Simulation summary

PBEsol predicts that AlKSbH [R3m, #160] (+1% biaxial strain parallel to (0001)) has a mean atomic volume of 26.0 A^3/atom.
r2SCAN predicts that GaInTe2 [P4/mmm, #123] (external pressure of 3 GPa) has a mean atomic volume of 26.4 A^3/atom.
r2SCAN+D3(BJ) gives GeF4 [I-43m, #217] (external pressure of 1 GPa) a mean atomic volume of 14.2 A^3/atom. Experimentally, GeF4 (I-43m) at ambient pressure has a volume of 16.50 Å³/atom (diffraction).
PBEsol gives ZnMg2S2Te [Cmc21, #36] a mean atomic volume of 24.3 A^3/atom.
PBEsol gives PtCsO6I [P312, #149] a mean atomic volume of 17.6 A^3/atom.
HSEsol predicts that AuAgNi8 [P2/m, #10] (remark: doubtful: the cell isn't fully relaxed) has a mean atomic volume of 12.3 A^3/atom.
PBEsol predicts that Co5NbTi4 [P4/mmm, #123] (external pressure of 4.5 GPa) has a mean atomic volume of 12.6 A^3/atom.
MACE-MPA-0 (machine-learned potential) gives AuNi2La3 [P4/mmm, #123] a mean atomic volume of 24.0 A^3/atom.
N12 gives La2AsSe [P4/mmm, #123] a mean atomic volume of 27.9 A^3/atom.
PBEsol predicts that Pt4CrV [Pmmm, #47] has a mean atomic volume of 14.0 A^3/atom.
PBEsol gives AuBa2O2Cl [R-3m, #166] (-1% biaxial strain parallel to (11-20)) a mean atomic volume of 24.9 A^3/atom.
PET-MAD-S 1.6 (machine-learned potential) gives Y2SrF8 [C2/m, #12] (under uniaxial strain of -1.5% in the [001] direction) a mean atomic volume of 13.1 A^3/atom.
LDA predicts that CaAg2GeS4 [I222] has a mean atomic volume of 20.2 A^3/atom.
r2SCAN gives Ag2BaSe2 [I4/mmm, #139] a mean atomic volume of 25.0 A^3/atom.
HISS predicts that Hf3ZrRh2 [P4mm] has a mean atomic volume of 18.7 A^3/atom.
SevenNet-0 (machine-learned potential) gives ZrSc2O [P63/mmc, #194] (remark: doubtful: it relaxed to a cell whose proportions differ from the given one's by over 8%) a mean atomic volume of 18.0 A^3/atom.
LDA gives In3NaP2Te2 [P-4m2, #115] (-3% biaxial strain parallel to (001)) a mean atomic volume of 29.3 A^3/atom.
HSE06 gives Mo [Ibam] a mean atomic volume of 15.7 A^3/atom. Experiment gives Mo (Im-3m) a volume of 15.58 Å³/atom (diffraction).
SCAN+rVV10 predicts that AlGaScN3 [Imm2, #44] (under uniaxial strain of +1.5% in the [010] direction) has a mean atomic volume of 9.8 A^3/atom.
r2SCAN predicts that RhRuFeGe [F-43m, #216] has a mean atomic volume of 13.5 A^3/atom.
rigid-ion Morse (force field) gives ZnMgO2 [P-3m1, #164] (external pressure of 20 GPa) a mean atomic volume of 8.5 A^3/atom.
r2SCAN predicts that Au2ZnSnS3Te [Cm] has a mean atomic volume of 25.0 A^3/atom.
HSEsol+SOC gives CrB-type NbB a mean atomic volume of 11.1 A^3/atom. In the lab, it shows a volume of 11.39 Å³/atom (diffraction).
optPBE-vdW gives TlBaSCl [R3m, #160] a mean atomic volume of 35.0 A^3/atom.
r2SCAN+D3(BJ) gives SbO2At [Cmcm, #63] (+1% biaxial strain parallel to (001)) a mean atomic volume of 20.5 A^3/atom.
HSE06 predicts that MoTaGe2Si2 [C2/m, #12] has a mean atomic volume of 14.6 A^3/atom.
mBEEF gives GeNb2SiSb2 [P-4m2, #115] a mean atomic volume of 18.2 A^3/atom.
PBEsol gives rhombohedral V2O3 (remark: doubtful) a mean atomic volume of 9.4 A^3/atom. In the lab, it shows a volume of 9.91 Å³/atom (diffraction).
r2SCAN gives GaMg2PN4 [Pmn21, #31] (+1.6% biaxial strain parallel to (001)) a mean atomic volume of 11.2 A^3/atom.
PET-OMat-S (machine-learned potential) predicts that fcc Pd has a mean atomic volume of 15.3 A^3/atom. When it is measured, the volume is 14.75 Å³/atom (diffraction).
HSE06 gives GaAlAg2Sc2 [Amm2, #38] a mean atomic volume of 18.8 A^3/atom.
r2SCAN+SOC gives SnGe2C [R3m, #160] (external pressure of 4 GPa) a mean atomic volume of 18.6 A^3/atom.